Computed values

r²SCAN gives CaMgF<sub>4</sub> (C2/c) a density of 3.18 g/cm³, an energy above competing phases of 36 meV/atom and a cohesive energy of 5.22 eV/atom. r²SCAN predicts that the (11-21) surface of SrAu5 (P6/mmm) has a work function of 4.1 eV. r2SCAN+U predicts that a neutral O monovacancy in Ca<sub>5</sub>MnO<sub>6</sub> (C2/m) has a change of the net moment by a vacancy of 0.00 μB. r²SCAN predicts that ErNiAs (P6<sub>3</sub>/mmc) has a volume of 18 Å³/atom. r2SCAN+U predicts that the (121) surface of perovskite YCrO<sub>3</sub> has an ionization potential of 5.4 eV. r2SCAN+rVV10 gives Ba2CdGe2O7 (P-421m) a volume of 17 Å³/atom. r²SCAN predicts that HfAu<sub>2</sub> (Immm) has a bulk modulus of 170 GPa. HSE gives orthorhombic perovskite BaTiO<sub>3</sub> a calculated least direct gap of 4.19 eV and a calculated band gap with spin-orbit coupling of 3.74 eV. Measurements on BaTiO3 (P4mm) find a band gap of 3.2 eV. Measurements on BaTiO3 (tetragonal, P4mm) find a smallest direct gap of 3.05 eV (single crystal, 298 K, from k^2 extrapolation, optical absorption edge). GGA-PBEsol gives Ca<sub>2</sub>InN (Cmcm) a density of 4.06 g/cm³, an energy above competing phases of -17 meV/atom and a states at Fermi level of 0.31 per eV per atom. As measured, Ca2InN (orthorhombic) has a density of 3.915 g/cm³ (single crystal, 160 K, X-ray density from lattice parameters). r2SCAN+rVV10 gives Cu<sub>2</sub>CdGeTe<sub>2</sub>Se<sub>2</sub> (C2) a calculated least direct gap of 0.16 eV. r²SCAN predicts that Bi<sub>3</sub>InSe<sub>6</sub> (Pm) has an electronic permittivity by r2SCAN of 13.63. r2SCAN+rVV10 gives the (30-1) surface of Cd<sub>2</sub>Zn<sub>2</sub>Te<sub>3</sub>Se (C2) a surface energy of 0.4 J/m2. r²SCAN gives La<sub>4</sub>Pt<sub>2</sub>Bi (Cmcm) a shear modulus of 18 GPa and a Young's modulus of 48 GPa. r²SCAN predicts that the (011) surface of Zr<sub>3</sub>GaC (Cmcm) has an adsorption energy of whole H2O in r2SCAN of -1.29 eV. RPA on RPBE's orbitals, for r2SCAN's lowest face gives LuBi<sub>2</sub>O<sub>4</sub>Cl (P4/mmm) a surface energy by the RPA of 0.49 J/m². r²SCAN predicts that WGe (P2<sub>1</sub>3) has a magnetic moment of 0.0 μB/atom. r²SCAN predicts that the (110) surface of Sc6Rh2In (Immm) has a surface energy of 1.3 J/m2. r²SCAN gives Nd<sub>2</sub>Ir<sub>2</sub>O<sub>7</sub> pyrochlore (species: O2) an energy to give off O2 of 2.85 eV per molecule and a mass that the first step gives off as O2 of 4.5 %. r2SCAN+rVV10 predicts that a neutral Zn monovacancy in kesterite Ag<sub>2</sub>ZnSnTe<sub>4</sub> (Zn-rich chemical potentials) has a formation energy of 1.6 eV. r²SCAN predicts that Ti<sub>3</sub>Cu<sub>4</sub>Al<sub>2</sub> (P6<sub>3</sub>/mcm) has a calculated band gap of 0.0 eV. r2SCAN+rVV10 predicts that InGeO<sub>3</sub> (P-31m) has a formation energy of -1.7 eV/atom. r²SCAN gives interstitial C in Ti<sub>2</sub>V<sub>3</sub>C<sub>4</sub> (C2/m) a binding energy of one added C atom of 0.80 eV, a volume that one added C atom takes up of 2.3 Å³ and a change of the cell's net moment with one C atom added of 0.00 μB. r²SCAN gives a neutral O monovacancy in Ba<sub>5</sub>Si<sub>8</sub>O<sub>21</sub> (C2/c) (O-rich chemical potentials) a formation energy of 5.3 eV. HSE gives BaSr3Hf4O12 (P4/mmm) a formation energy of -3.4 eV/atom. G₀W₀@r2SCAN predicts that cubic antiperovskite Mg<sub>3</sub>AsN (start: r²SCAN) has a least direct gap by G0W0 from r2SCAN of 2.68 eV and an excess of the least direct gap over the band gap by G0W0 from r2SCAN of 0.00 eV. r²SCAN predicts that Tl<sub>4</sub>V<sub>2</sub>O<sub>7</sub> (P-3m1) has a formation energy of -1.9 eV/atom. r²SCAN predicts that the (0001) surface of Zr<sub>3</sub>N<sub>2</sub> (R-3m) has an adsorption energy of whole H2O in r2SCAN of -0.91 eV. r²SCAN gives Y<sub>3</sub>Co<sub>2</sub>B<sub>2</sub>N<sub>3</sub> (I4/mmm) a formation energy of -1.3 eV/atom. r²SCAN gives NdZn11 (I41/amd) a volume of 16 Å³/atom. When it is measured, the volume is 16.07 Å³/atom (diffraction). r²SCAN gives Mn<sub>6</sub>Co<sub>5</sub>In (Cmmm) a density of 7.93 g/cm³, an energy above competing phases of 59 meV/atom, a cohesive energy of 3.91 eV/atom and a states at Fermi level of 0.29 per eV per atom. a search for surface states (r2SCAN+rVV10) predicts that GeSiTe<sub>3</sub> (P2<sub>1</sub>/c) (remark: may differ on a face or cut of like energy) has a calculated part of the gap that surface states fill of 0.00 eV, a calculated reach of filled surface states into the gap of 0.00 eV and a calculated reach of empty surface states into the gap of 0.00 eV. r²SCAN gives Fe<sub>4</sub>Ir (I4/m) a formation energy of -0.1 eV/atom.